Computed values

compound; space group; system; theory; volume [Å³ per atom]; experiment
In1 N3 Sc1 Y1; #107; -; PET-MAD-S 1.6 (machine-learned potential); 13.0; -
rock-salt barium monotelluride; -; +2% biaxial strain in the (110) plane; DFT-PBEsol; 43.0; unstrained BaTe (Fm-3m): volume 42.62 Å³/atom (diffraction)
zinc-blende beryllium monosulfide; -; -; rSCAN; 14.4; -
alpha-germanium(II) telluride; #160; +2% biaxial strain in the (0001) plane; PET-OMAD-S (machine-learned potential); 26.4; unstrained GeTe (Fm-3m): volume 27.27 Å³/atom (diffraction)
ordered Si0.5Ge0.5; #187; -3.6% biaxial strain in the (10-10) plane; Tersoff (force field); 20.2; -
rock-salt magnesium telluride; -; -; DFT-PBEsol; 25.7; MgTe (P63mc): volume 32.42 Å³/atom (diffraction)
NiRu2Al3; P-3m1; -; PET-OMAD-S (machine-learned potential); 12.6; -
B2AsN; P-4m2; -; rSCAN; 9.5; -
Al3 Ba2 Ge3 H3 Sr1; #146; -; PET-OMAD-S (machine-learned potential); 20.1; -
chalcopyrite copper indium ditelluride; -; -; PET-OMAD-S (machine-learned potential); 29.7; volume 29.33 Å³/atom (diffraction)
cubic cadmium difluoride; -; -; SCAN; 13.0; volume 13.03 Å³/atom (diffraction)
chalcopyrite copper aluminium ditelluride; -; -; PET-OMAD-S (machine-learned potential); 27.0; -